- ordered In0.75Ga0.125Al0.125N in No. 6: r2SCAN unit cell dimension a 5.963 Å, b lattice parameter 3.442 Å, unit cell dimension c 11.22 Å
- Ta5Rh4Pt in No. 123, (101) surface plane, t_film = 11.2 Å: HSE06 calculated bandgap 0.0 eV
- Y4AsTe3 in No. 139, (100) surface plane, t_film = 12.0 Å: r2SCAN average nearest-neighbour interatomic distance 2.942 Å, extent of the slab's atomic coordinates along the surface normal 9.983 Å, shortest interatomic distance 2.792 Å
- Au5Ag4Zn4 in No. 87, (110) surface plane, t_film = 14.2 Å: HSE06 DOS within ~0.2 eV of E_F 0.258 states/eV per atom
- Pb3O4 in No. 55: SevenNet-l3i5 (machine-learned potential) V/N 18 Å^3/atom [experimental value: Pb3O4 (P42/mbc): volume 18.20 Å³/atom (293 K, diffraction)]
- Ba5Sb4 in No. 64, (001) surface plane, t_film = 4.5 Å: PET-OMat-S+D3(BJ) (machine-learned potential) surface energy 0.5 J/m^2
- Mg2Y3Ag in P4/mmm, (110) surface, 7.8 Å film: BLYP DOS within ~0.2 eV of E_F 1.177 states/eV per atom
- CaPd6Cu6 in No. 12, neutral copper monovacancy (VCu) (site 1 of 2), 26 atoms/cell: r2SCAN average displacement of first-nearest-neighbor atoms away from the defect site -0.011 Å, largest host-atom relaxation distance 0.054 Å
- Mg2LaAu4Zn in R-3m: PET-OMAD-S (machine-learned potential) min. optical phonon freq. at Γ (imag. as negative) 39.25 1/cm
- spinel Ni2GeO4, phosphorus-on-oxygen substitution (PO), site fraction 1/32: r2SCAN substitutional energy 5.4 eV
- Pt4NiAl4Co in No. 38: r2SCAN DOS within ~0.4 eV of E_F 0.341 states/eV per atom, spin polarisation in the vicinity of the Fermi level -7.75 %, G_H 79.25 GPa, Young's modulus (Voigt–Reuss–Hill average) 209.7 GPa, largest local spin magnetic moment μ_spin 1.829 μ_B, ν_VRH 0.323
- CdHg2S3 in No. 119, neutral sulfur self-interstitial (S_i), 30 atoms/cell: r2SCAN calculated largest E_g near the Fermi energy 0.281 eV, calculated HOMO-LUMO gap 0.281 eV
- V3S2, 2D form: HSE06 DOS within ~0.4 eV of E_F 0.544 states/eV per atom
- PoI4 in C2/c, Ti substituting for Po, 1 in 8: HSE06+D3(BJ) calculated largest E_g near the Fermi energy 2.262 eV, calculated HOMO-LUMO gap 2.262 eV
- BaSiP2O8 in C2/m, Ga substituting for Si, 1 in 4: r2SCAN unit cell dimension a 7.984 Å, b lattice parameter 5.017 Å, unit cell dimension c 7.698 Å, avg. dopant–NN distance (6 neighbors) 1.932 Å, relative change in volume per atom 2.428 %
- Sr2Ga3 in C2/c: LDA DOS within ~0.4 eV of E_F 0.587 states/eV per atom
- ordered Hf0.5Ti0.5Se2 in No. 74, (110) surface plane, t_film = 10.3 Å: r2SCAN average nearest-neighbour interatomic distance 2.508 Å, extent of the slab's atomic coordinates along the surface normal 8.419 Å, shortest interatomic distance 2.424 Å
- NiAs-type AlP in No. 194: LAK DOS within ~0.4 eV of E_F 0.136 states/eV per atom
- Ga2GeO5 in No. 58, boron-on-gallium substitution (BGa) (5-fold site), site fraction 1/8: PBE0 calculated largest E_g near the Fermi energy 5.129 eV, calculated HOMO-LUMO gap 5.129 eV
- Ta2Nb3CN4 in No. 187, vanadium-on-niobium substitution (site 2 of 2), site fraction 1/12: PBEsol DOS within ~0.4 eV of E_F 0.320 states/eV per atom
- FrYPo2 in No. 194, iodine-on-polonium substitution (IPo), with 25% iodine: r2SCAN unit cell dimension a 4.625 Å, unit cell dimension c 18.51 Å, avg. dopant–NN distance (3 neighbors) 3.250 Å, relative change in volume per atom -1.279 %
- C15 YbFe2, neutral iron monovacancy (VFe), in the ytterbium-rich limit, using a cell of 24 atoms: HSE06 (remark: doubtful: it includes the strain energy of another functional's geometry) defect formation enthalpy ΔH_f 0.8 eV
- Mg2V2O7 in C2/m, neutral O vacancy (2-fold site), 33-atom cell, from the pure elements: SOGGA (remark: doubtful: it includes the strain energy of another functional's geometry) defect formation enthalpy ΔH_f 3.8 eV
- VRh3 in Pm-3m, Zr substituting for V, 1 in 8: r2SCAN DOS within ~0.4 eV of E_F 0.684 states/eV per atom